DFT results

Formula  Space group  Case  Theory  Remark  Result  lab value
TaNb$_4$Ge$_3$  I4/mcm  -  PBEsol  -  compression modulus 197 GPa  -
Mg$_3$ZrCu$_4$  R-3m  -  HISS  -  mean density of states in a window of roughly ±0.2 eV centred on E$_F$ 0.331 states/eV per atom  -
Cd$_2$Zn$_4$S$_3$Se$_3$  Pm  I-for-Se substitution (ISe) (site 2 of 3), site fraction 1/6  PBEsol  -  calculated widest DOS gap near the Fermi level E$_F$ 0.884 eV; calculated HOMO-LUMO energy gap ΔE$_{HL}$ 0.000 eV  -
Ni$_2$In$_2$Bi  P3m1  -  r2SCAN  -  volume 19.5 Å^3/atom  -
BaZrWN$_4$  P2$_1$/m  neutral Zr monovacancy (VZr), 28-atom simulation cell, with respect to the elemental phases  SevenNet-l3i5 (machine-learned potential)  -  energy of formation 8.29 eV  -
SrHgAs2O7  P-1  Ag substituting for Hg, 1 in 4  HSE06  -  calculated HOMO-LUMO energy gap ΔE$_{HL}$ 2.168 eV; net μ$_{spin}$ per cell 1 μ_B; largest atomic spin magnetic moment 0.562 μ_B  -
(11-20)-oriented MgPt$_2$Zn$_2$Ga$_2$ surface  R-3m  thickness t = 10.8 Å  HSE06  -  vacuum work function 4.54 eV  -
1T-TaS2  P-3m1  Y substituting for Ta, 1 in 9  rVV10  -  substitution energy E$_{sub}$ -1.60 eV  -
LiNbO3-type ZnSnO$_3$  -  Sc-for-Zn substitution (ScZn), site fraction 1/8  r2SCAN  -  lattice parameter along the a axis 5.314 Å; length of lattice vector c 14.15 Å; average distance from the dopant site to its 3 nearest neighbors 2.045 Å; volumetric strain based on volume per atom 2.098 %  -
LaIrAl3  -  (100) film, about 9 Å thick, with Ga for the outermost Al  rev-vdW-DF2  -  vacuum work function 3.98 eV  -
WRuNi2  P4/mmm  -  LDA  -  mean density of states in a window of roughly ±0.4 eV centred on E$_F$ 0.761 states/eV per atom  -
Cu3Au-type VPt$_3$  -  -  r2SCAN  -  lattice parameter along the a axis 3.898 Å  a = 3.87 Å (diffraction)
Sr2CuO3  Immm  -  HSE06  doubtful: the cells may be in different spin or electronic states, so their differences needn't come from the stated change  calculated electronic band gap 0.00 eV  band gap 1.5 eV (single-chain cuprate)
La$_3$FeAu  C2/m  -  MACE-MPA-0 (machine-learned potential)  -  ΔE$_f$ -0.29 eV per atom  -
(10-10)-oriented Au$_3$CuIn$_2$Sn$_6$ surface  P-3m1  thickness t = 11.4 Å  r2SCAN  -  vacuum work function 4.27 eV  -
(10-10)-oriented Y$_6$MnSn$_2$ surface  P-62m  thickness t = 7.0 Å  r2SCAN  -  surface energy 1.11 J m⁻²  -
V$_4$NiPd$_2$  Cmmm  -  HSE06  -  calculated electronic band gap 0.00 eV  -
(010)-oriented K$_5$AuCl$_4$ surface  C2/m  thickness t = 8.9 Å  LDA  doubtful: it includes the strain energy of another functional's geometry  surface energy 0.40 J m⁻²  -
Sr2FeO3  Immm  -  r2SCAN  -  volume 15.0 Å^3/atom  -
RuZn$_4$  I4/m  -  HSE06  -  calculated electronic band gap 0.00 eV  -
In2Ga3AlN6  R3  P substituting for N (site 4 of 4), 1 in 12  LDA  doubtful: it includes the strain energy of another functional's geometry  substitution energy E$_{sub}$ 1.78 eV  -
(100)-oriented InAl$_4$PSb$_4$ surface  I-4  thickness t = 9.6 Å  HSE12  -  E$_{vac}$ − E$_{CBM}$ 4.23 eV  -
ZrCu$_5$Al$_7$  C2  neutral Al antisite on the Cu site (AlCu) (next to 6 Al and 4 Cu), 26-atom simulation cell, with respect to the elemental phases  vdW-DF-cx  doubtful: it includes the strain energy of another functional's geometry  energy of formation 0.75 eV  -
ordered PtSe$_{1.2}$Te$_{0.8}$  P-1  Br-for-Se substitution (BrSe) (site 2 of 3), site fraction 1/12  HSE06  -  mean density of states in a window of roughly ±0.4 eV centred on E$_F$ 0.279 states/eV per atom  -
(11-20)-oriented Pb$_2$CdSeTe$_2$ surface  P3m1  thickness t = 6.6 Å  HISS  -  calculated direct gap E$_g$,dir 1.434 eV  -
HfMo$_2$O$_8$  P-3m1  two-dimensional (2D) nanosheet, 2L  LDA  -  directional harmonic mean hole mass ⟨1/m$_h$*⟩⁻¹ 3.106 m_e  -
güggenite (MgCu$_2$O$_3$)  -  Ir-for-Mg substitution (IrMg), site fraction 1/8  r2SCAN  doubtful  substitution energy E$_{sub}$ 4.40 eV  -
FeNiB  Pmma  -  PBEsol  -  mean density of states in a window of roughly ±0.4 eV centred on E$_F$ 0.837 states/eV per atom; spin polarisation near the Fermi level -43.94 %; largest atomic spin magnetic moment 1.999 μ_B  -
Cd4Zn2S3Te3  Cm  -  PBEsol  -  volume 27.0 Å^3/atom  -
IrPdCo$_2$Si$_2$  P4mm  -  r2SCAN  -  volume 12.4 Å^3/atom  -
Ga6AlN7  Cm  neutral N vacancy (site 3 of 7), 28-atom cell  HSE06  -  calculated HOMO-LUMO energy gap ΔE$_{HL}$ 0.000 eV  -
Ta2NbVN4  Pmm2  -  PBEsol  -  mean density of states in a window of roughly ±0.4 eV centred on E$_F$ 0.140 states/eV per atom  -